Calculations on Cu2CaSiSe4 (I-42m) with r2SCAN yield a mean atomic volume of 23.0 Å³/atom.

With r2SCAN, with HSE06's ε∞, we obtain for NiV2Te2O10 (P-1) a static k value of 22.2.

Calculations on CrScO4 (Cmmm) with r2SCAN+U yield a net magnetic moment μ of 0.17 Bohr magnetons per atom.

Calculations on Ge3Te4 (R-3m) with r2SCAN+rVV10 yield an E_f of -0.03 eV/atom.

Calculations on Heusler CrRu2Ge with r2SCAN yield a G of 149 GPa and a Young's modulus E of 372 GPa.

With r2SCAN, we obtain for Mo2Nb2C3 (C2/m) a calculated VBM–CBM gap of 0.00 eV.

Calculations on Fe7W6 mu phase with Meep, on r2SCAN yield a wire-grid extinction ratio (ER) at λ = 193 nm of 17.6 dB and a WGP transmission T (λ = 193 nm) of 35 %.

Calculations on Gd5Bi3 (P63/mcm) with r2SCAN yield a G of 28 GPa and a Young's modulus E of 72 GPa.

Calculations on NbW4 (C2/m) with r2SCAN, from the optical spectrum yield a ħω_p (Drude) of 7.09 eV.

Calculations on Al2Ag2TeSe3 (C2) with HSE06 yield a calculated VBM–CBM gap of 2.20 eV.

Calculations on Co2Pd (Pnma) with r2SCAN yield a mean atomic volume of 12.4 Å³/atom.

Calculations on GaAc5Te4 (I4/m) with r2SCAN+rVV10 yield an energy width of the hyperbolic regime of 0.00 eV, a CIE 1976 a,b chroma of 2, a CIELAB L* of 58, an a* (+ red, − green) of -1, a yellowness (b*) of 1 and a lowest of the three principal plasma energies of 2.90 eV.

With HSE06, we obtain for NASICON-type NaTi2As3O12 a mean atomic volume of 14.0 Å³/atom.

With derived from AMSET without the carriers' screening of phonons (r2SCAN's bands fitted to HSE06's, with spin-orbit coupling), and from the phonons' Boltzmann equation (r2SCAN+rVV10), we obtain for InScS3 (Fddd) (temperature: 300) a peak p-type ZT at 600 K with the lattice thermal conductivity scaled from 300 K of 0.317.

With vdW-DF3-opt2, we obtain for Zn2BaO3 (Immm) a density of 6.56 g/cm^3 and a ΔE vs. competing phases of 17 meV/atom.

With r2SCAN, we obtain for Mn2Pt5Zn (P4/mmm) an E_f of -0.59 eV/atom.

With r2SCAN+rVV10, we obtain for GaMg4Li3 (R-3m) a charge-current spin polarization Pj (majority spin positive) of 0.00 %, an rms Fermi velocity of 9.25 10⁵ m/s, a lowest intraband plasma frequency over all polarization directions of 5.52 eV, a resistivity–MFP product of 14.7 10⁻¹⁶ Ω m², a best-axis ρλ product of 14.1 10⁻¹⁶ Ω m² and a resistivity scaling figure of merit ρ0 × λ (worst axis) of 16.1 10⁻¹⁶ Ω m².

Calculations on HgAgAsS3 (Cc) with HSE06 yield a calculated min. direct gap of 2.16 eV and a calculated electronic band gap Eg with SOC included of 2.02 eV. Measurements on HgAgAsS3 (Cc) find a band gap of 1.9 eV (powder).

Calculations on dititanium carbide (Fd-3m) with r2SCAN yield a mean atomic volume of 13.4 Å³/atom.

With r2SCAN, we obtain for the (101) surface of LaInO (P4/nmm) a surface energy γ of 0.59 J/m².

With Boltzmann equation in r2SCAN+U, we obtain for ZnCoFe4O8 (R3m) (temperature: 300, grain: 50) a mean fractional linewidth ⟨Γ/ω⟩ at T = 300 K from the r2SCAN+U phonon Boltzmann equation of 1.89 % and a wave-like tunneling fraction of the lattice thermal conductivity at 300 K from the Boltzmann transport equation with r2SCAN+U of 2.91 %.

With r2SCAN+rVV10, we obtain for Hg5Te4S (P3m1) an E_f of -0.14 eV/atom.

With r2SCAN+rVV10, we obtain for SnCdCu2Te2Se2(11-1) (C2) (remark: may be polar) a surface energy γ of 0.52 J/m².

With HSE06, we obtain for TlAs3O8 (C2/c) (remark: without LO-TO splitting) a highest phonon wavenumber at q = 0 (without LO–TO splitting) of 907 1/cm.